Simulation summary

compound  symmetry  experiment  theory  atomic volume [Å³/atom]
Sr<sub>2</sub>Mg<sub>4</sub>Zn<sub>3</sub>Ga  P-4m2  -  r²SCAN  24.4
Ca<sub>2</sub>ScAu<sub>2</sub>  P4/mbm  -  r²SCAN  24.9
CaIn4Sn  Cmcm  -  r²SCAN  26.3
Pt7Ga3  C2/m  -  r²SCAN  15.0
stannite-type Cu<sub>2</sub>CoSnS<sub>4</sub>  -  volume = 19.63 Å³/atom (diffraction)  r²SCAN  19.4
FeAl3  Cmcm  -  r²SCAN  14.1
La4ThP5  I4/m  -  r2SCAN+rVV10  27.0
CsGeAsCl<sub>6</sub>  P312  -  r2SCAN+rVV10  33.0
Mg<sub>2</sub>NiAu  P4/mmm  -  r²SCAN  15.6
Ni3RhGa4  I4/mmm  -  r²SCAN  12.4
Li<sub>6</sub>CoOF<sub>6</sub>  C2/m  -  r2SCAN+U  8.4
LaCo<sub>6</sub>Ga<sub>6</sub>  Immm  -  r²SCAN  14.4
KNaLiBr<sub>3</sub>  P2<sub>1</sub>/m  -  r2SCAN+rVV10  28.8
Zr<sub>4</sub>Cu<sub>2</sub>S  C2/m  -  r²SCAN  18.9
SrCa<sub>4</sub>Rh<sub>2</sub>  Ima2  -  r²SCAN  31.4
ScW<sub>2</sub>Mo<sub>3</sub>  P4/mmm  -  r²SCAN  16.5
CuPdAsSe<sub>2</sub>  Cmc2<sub>1</sub>  -  r²SCAN  19.6
Sc8P3NSe4  R-3m  -  r²SCAN  18.6
NaBCl4  I-42m  -  r²SCAN  23.4
SrMgPd<sub>2</sub>Ga<sub>2</sub>  P-3m1  -  r²SCAN  20.4
CuCoCrO<sub>4</sub>  P4<sub>1</sub>22  -  r2SCAN+U  9.7
Gd<sub>3</sub>NCl<sub>6</sub>  P-1  -  r²SCAN  24.3
Zr<sub>4</sub>NiZn<sub>3</sub>  P4/mmm  -  r²SCAN  17.9
CaZrNi<sub>2</sub>As<sub>2</sub>  P6<sub>3</sub>/mmc  -  r²SCAN  17.5
LaAuOTe  Cmme  -  r²SCAN  23.2
Li2Fe3PtO8  R-3m  -  r2SCAN+U  10.7
Zr<sub>4</sub>N<sub>3</sub>S  P6<sub>3</sub>/mmc  -  r²SCAN  13.4
CuInSn  F-43m  -  r²SCAN  21.3
Hf4ZrCu  P4/mmm  -  r²SCAN  20.6
TiW<sub>3</sub>B<sub>4</sub>  Pmm2  -  r²SCAN  10.3
Ca<sub>6</sub>Pd<sub>2</sub>Si  P-62m  -  r²SCAN  27.5
Pd<sub>6</sub>PtCu  P4/mmm  -  r²SCAN  14.6